Simulation summary

## Nb$_2$RuC [P6$_3$/mmc, hexagonal]
GGA-PBE results
cell volume per atom: 13.9 Å³ per atom

## Janus SnSSe [P3m1]
optB88-vdW results
cell volume per atom: 25.4 Å³ per atom

## ZrNbCN [P4mm], P4mm order with 17% unlike pairs
PET-OMAD-S (machine-learned potential) results
cell volume per atom: 11.5 Å³ per atom

## TiSnS3Se [P3m1]
optB88-vdW results
cell volume per atom: 21.9 Å³ per atom

## Hf$_4$ZrW$_3$C$_8$ [Cm, monoclinic], -2.4% biaxial strain in the (001) plane
GGA-PBEsol results
cell volume per atom: 11.1 Å³ per atom

## Ti$_{10}$Ge$_5$Si [Amm2, orthorhombic], +3% biaxial strain in the (100) plane
PET-OMAD-S (machine-learned potential) results
cell volume per atom: 16.3 Å³ per atom

## luzonite-type Ga$_3$InN$_4$
GFN1-xTB (tight binding) results
cell volume per atom: 13.8 Å³ per atom

## VCoSi [F$\bar{4}$3m, cubic]
MACE-MPA-0 (machine-learned potential) results
cell volume per atom: 13.6 Å³ per atom
measured: VCoSi (Pnma): volume 12.23 Å³/atom (293 K, diffraction)

## Zn$_5$SSe$_2$Te$_2$ [R3m, rhombohedral]
GGA-PBEsol results
cell volume per atom: 23.9 Å³ per atom

## rock-salt NaCl [Fm-3m]
r²SCAN results
remark: doubtful
cell volume per atom: 21.7 Å³ per atom
measured: volume 21.99 Å³/atom (293 K, diffraction)

## Al$_2$SeS [Pmn2$_1$, orthorhombic]
GGA-PBEsol results
cell volume per atom: 24.2 Å³ per atom

## fluorite-type NbH2 [Fm-3m]
r²SCAN results
cell volume per atom: 7.8 Å³ per atom
measured: volume 7.92 Å³/atom (diffraction)